Computed values

[DFT-PBEsol] Co4Pd3Ni (Amm2), -3% biaxial strain in the (001) plane, other dimensions held: magnetic moment per atom = 1.06 μB/atom
[DFT-PBE] CoZnS2 (Cm): magnetic moment per atom = 0.00 μB/atom
[PBE+U] lithium bismuth chromium oxide (LiBiCrO4) (P4_322): magnetic moment per atom = 0.29 μB/atom
[DFT-PBEsol] VAu4 intermetallic (I4/m): magnetic moment per atom = 0.37 μB/atom; vs lab value: saturation moment per atom 0.2 μB (0 K, approximate value, ordered alloy)
[DFT-PBE] L10-ordered MnGa: magnetic moment per atom = 1.31 μB/atom
[DFT-PBEsol] magnesium manganese telluride (MgMnTe2) (P3m1): magnetic moment per atom = 1.25 μB/atom
[DFT-PBEsol] LaMnCu2 intermetallic (P4/mmm) (remark: not the ground state): magnetic moment per atom = 0.98 μB/atom
[AM05] L10 NiFe, (001) biaxial strain, ε = -0.75%: magnetic moment per atom = 1.60 μB/atom; vs lab value: unstrained Fe0.5Ni0.5 (alloy, Fm-3m): saturation moment per atom 1.65 μB (magnetisation)
[DFT-PBEsol] lithium cobalt fluoride (LiCoF4) (P2_1/c) (remark: not the ground state): magnetic moment per atom = 0.67 μB/atom
[AM05] iron nitride (Fe3N4) (Fd-3m): magnetic moment per atom = 0.39 μB/atom
[DFT-HSE06] titanium tungsten vanadium oxide (Ti2WVO8) (Cmmm) (remark: not the ground state): magnetic moment per atom = 0.25 μB/atom
[DFT-PBEsol] MnS2 (Pnma), +1.6% biaxial strain in the (001) plane, other dimensions held: magnetic moment per atom = 0.00 μB/atom
[BLYP] FeCoNi intermetallic (Imm2): magnetic moment per atom = 1.65 μB/atom; vs lab value: Fe0.333Co0.333Ni0.333 (alloy, Fm-3m): saturation moment per atom 1.702 μB (5 K, SQUID magnetometry)
[revPBE] manganese telluride (MnTe2) (Pa-3): magnetic moment per atom = 0.36 μB/atom
[DFT-PBE] MnCu7Sb4 (Amm2), -2% uniaxial strain along [001]: magnetic moment per atom = 0.27 μB/atom
[DFT (LDA)] FeVS2Se2 (P-6m2), at the lattice parameters of FeTaS2Se2: magnetic moment per atom = 0.32 μB/atom
[DFT (LDA)] IrCo2 intermetallic (P-3m1), -2.4% [0001] uniaxial strain (remark: not the ground state): magnetic moment per atom = 0.88 μB/atom
[DFT-PBE] cobalt palladium chloride (CoPd5Cl2), two-dimensional (2D) nanosheet: magnetic moment per atom = 0.57 μB/atom
[DFT-PBEsol] vanadium selenide (VSe2), two-dimensional (2D) nanosheet, -3% uniaxial strain along the shortest lattice vector (remark: doubtful): magnetic moment per atom = 0.17 μB/atom
[DFT-PBE] VZnAl4 intermetallic (P6_322): magnetic moment per atom = 0.28 μB/atom
[LAK] MoReS3Te (P3m1): magnetic moment per atom = 0.15 μB/atom
[DFT-r2SCAN] monoclinic CoGeO3, magnetic ordering: ferromagnetic: magnetic moment per atom = 0.60 μB/atom
[B3LYP] Cr2OSI2 (Pmm2), at p = 1 GPa: magnetic moment per atom = 1.00 μB/atom
[DFT-PBE] Heusler MnFe2Si (remark: not the ground state): magnetic moment per atom = 0.75 μB/atom; vs lab value: saturation moment per atom 0.6 μB (L2_1, 5 K, bulk, prepared at 900 C)
[DFT-PBEsol] FeIrMn2 (Fm-3m), +1% uniaxial strain along [001]: magnetic moment per atom = 1.76 μB/atom
[DFT-PBEsol] MnFeNi2 intermetallic (Pmmm), +1.12% shear deformation between [001] and [010]: magnetic moment per atom = 0.00 μB/atom
[DFT-PBE] Mn2SSe (R-3m), (0001) biaxial strain, ε = +4.5%: magnetic moment per atom = 0.00 μB/atom
[TPSS] Fe2Pt3PdNi2 intermetallic (Pmm2): magnetic moment per atom = 1.17 μB/atom
[WC] RbLaMn4As4 (C2/m), +6.75% shear strain between [010] and [001]: magnetic moment per atom = 0.00 μB/atom
[DFT (LDA)] orthorhombic FeSe (Cmme), (001) biaxial strain, ε = +0.75%: magnetic moment per atom = 0.00 μB/atom
[DFT-PBEsol] LaFeO3 (Pm-3m), at 6 GPa: magnetic moment per atom = 0.52 μB/atom; vs lab value: LaFeO3 (orthorhombic perovskite, Pnma) at ambient pressure: saturation moment per atom 0.0088 μB (single crystal, in a saturating field, weak ferromagnetic moment of canted antiferromagnet)
[DFT-r2SCAN] Sr2TiRuO6 (P4/mmm), -2.4% biaxial strain in the (100) plane: magnetic moment per atom = 0.20 μB/atom